Computed values

## FeCo2Ni3 [P2/m, no. 10], +1.5% biaxial strain in the (001) plane
DFT-LDA results
net moment: 1.26 μB per atom

## ThCr2Si2-type LaCo2Si2 [I4/mmm, no. 139]
PET-MAD-S 1.6 (machine-learned potential) results
lowest optical phonon at the zone centre (negative if imaginary): 135.8 cm⁻¹

## Ga5P2As2Sb [Cm, no. 8], -1% biaxial strain in the (001) plane
DFT (PBEsol) results
volume: 22.3 Å³ per atom

## CdZn3O4 [P-4m2]
r2SCAN meta-GGA results
volume: 12.9 Å³ per atom

## NaInS2 [I-42d, no. 122]
HSE06@PBE results
theoretical band gap: 2.98 eV
lab value: NaInS2 (R-3m): band gap 2.3 eV

## WN [P63mc]
r2SCAN meta-GGA results
bulk modulus: 320 GPa
lab value: WN (P-6m2): bulk modulus 383 GPa

## BaSrZr2O6 [P4/mmm, no. 123]
r2SCAN meta-GGA results
volume: 14.6 Å³ per atom

## NbWGe2 [Pmmm], at 3 GPa
r2SCAN meta-GGA results
theoretical band gap: 0.00 eV

## wurtzite cadmium sulfide [P63mc, no. 186], +1.5% biaxial strain in the (0001) plane, other dimensions held
DFT (PBE) results
remark: without LO-TO splitting
top optical phonon: 270 cm⁻¹
lab value: CdS (F-43m): highest zone-centre phonon 246 cm⁻¹ (film, 4.1 nm, 100 K, in situ resonant Raman)

## Co2Ni3Si10 [I4/mmm, no. 139]
WC results
theoretical band gap: 0.00 eV

## vacancy-ordered double perovskite cesium hexachloroplatinate
HSE06@PBE results
theoretical band gap: 3.38 eV
lab value: optical gap 2.16 eV (powder)

## scandium niobate [P-4m2, no. 115]
DFT (PBE) results
volume: 10.8 Å³ per atom